1. Mn₂ZnAs₂ (P-3m1), using the r²SCAN-relaxed structure: LAK theoretical electronic band gap 0.7 eV
2. Ni2P (P-62m): revPBE+D3 heat of formation -0.6 eV/atom; vs measured: formation enthalpy -44 kcal/mol, or -0.636 eV/atom (298 K)
3. perovskite CsCaCl₃, geometry from r2SCAN plus rVV10 nonlocal correlation: G0W0 from r²SCAN, plus r²SCAN's shift by spin-orbit coupling theoretical smallest valence-to-conduction band separation at the same k-point 8.70 eV
4. EuZnGeS₄ (Fddd): PBE+D3 heat of formation -1.0 eV/atom
5. lacunar spinel GaV₄S₈ (F-43m): rev-vdW-DF2 heat of formation -1.0 eV/atom
6. Zn₂MoO₄(TeO₃) (P2₁): rVV10 lattice constant a 5.223 Å, length of lattice vector b 8.518 Å, c 7.319 Å, unit-cell angle β 99.51 °
7. rock-salt SrO (Fm-3m): HSEsol G_iso 62.7 GPa, E_iso 156 GPa, effective isotropic Poisson ratio 0.241, single-crystal elastic constant C11 195 GPa, single-crystal elastic constant C12 53.0 GPa, single-crystal elastic constant C13 53.0 GPa; vs measured: shear modulus 58.1 GPa (298 K), Young's modulus 146.9 GPa (240 K, Hill average of single-crystal elastic constants), Poisson's ratio 0.21, C11 172.6 GPa (single crystal, 200 K), C12 46 GPa (rocksalt)
8. rhombohedral SbI₃ (R-3), geometry from r2SCAN plus rVV10 nonlocal correlation: B3LYP (remark: it relaxed far from the starting structure) theoretical smallest valence-to-conduction band separation at the same k-point 3.03 eV; vs measured: band gap 2.3 eV
9. ottemannite Sn₂S₃ (Pnma): HSE theoretical electronic band gap 1.6 eV; vs measured: band gap 1.14 eV (powder, optical measurement)
10. Cu3Au-type PdAu₃: GGA-PBE lattice constant a 4.103 Å
11. Cs₂HgSn₃S₈ (P2₁2₁2₁), geometry from r2SCAN plus rVV10 nonlocal correlation: G0W0 from HSE06 theoretical smallest valence-to-conduction band separation at the same k-point 3.30 eV; vs measured: band gap 2.72 eV (orthorhombic)
12. BaLa₂ZnO₅ (I4/mcm): LDA high-frequency dielectric constant 4.90
13. Y-123 (Ba₂YCu₃O₇): r²SCAN+D4 G_iso 67.0 GPa, E_iso 172 GPa, effective isotropic Poisson ratio 0.280, single-crystal elastic constant C11 244 GPa, single-crystal elastic constant C12 129 GPa, single-crystal elastic constant C13 70.0 GPa; vs measured: shear modulus 38.9 GPa (207 K, bulk YBCO with microcracks), Young's modulus 157.9 GPa (powder, 0 K, ultrasonic pulse-echo), Poisson's ratio 0.21 (ceramic, oxygen content 7-x)
14. YAG (Y₃Al₅O₁₂): vdW-DF2 heat of formation -3.7 eV/atom; vs measured: formation enthalpy -7177 kJ/mol (298 K, calorimetry)
15. AlB2-type CrB₂: MS2 heat of formation -0.3 eV/atom; vs measured: formation enthalpy -130 kJ/mol, or -0.449 eV/atom (298 K)
16. scheelite LiLuF₄: r²SCAN+D4 atomic volume 11 Å³/atom
17. Cd₃As₂ (I4₁/acd): LDA lattice constant a 12.432 Å, c 25.143 Å; vs measured: a = 12.67, c = 25.48 Å (α, body-centered tetragonal, single crystal, X-ray Weissenberg photographs)
18. CePO₄ (P2₁/c): r²SCANh heat of formation -3.3 eV/atom; vs measured: formation enthalpy -1964 kJ/mol (powder, 298 K, oxide melt solution calorimetry)
19. C15 TaV2 (Fd-3m): optB88-vdW lattice constant a 7.107 Å; vs measured: a = 7.16 Å (diffraction)
20. SrFe2As2 (I4/mmm): revPBE spin magnetic moment of Fe 2.13 Bohr magnetons; vs measured: ordered moment 0.94 μB (for Fe)
21. CdCl2-type NiI₂ (R-3m): HSE06+D3 heat of formation -0.6 eV/atom; vs measured: formation enthalpy -96.42 kJ/mol (298.15 K, value selected in a critical review of measurements)
22. antifluorite Na2Se (Fm-3m): HSE atomic volume 26 Å³/atom; vs measured: volume 26.31 Å³/atom (diffraction)
23. rock-salt KBr (Fm-3m): HSEsol atomic volume 35 Å³/atom; vs measured: volume 35.69 Å³/atom (diffraction)
24. FeB-type MnB (Pnma): vdW-DF2 lattice constant a 5.570 Å, length of lattice vector b 3.003 Å, c 4.171 Å; vs measured: a = 5.56, b = 2.977, c = 4.145 Å (diffraction, on the paper's own axes)